DFT results

gray Se was studied in r²SCAN+D3(BJ), where its calculated E<sub>g</sub> equals 1.11 eV. As measured, Se (P3221) has a band gap of 1.8 eV (hexagonal selenium, quoted experimental value).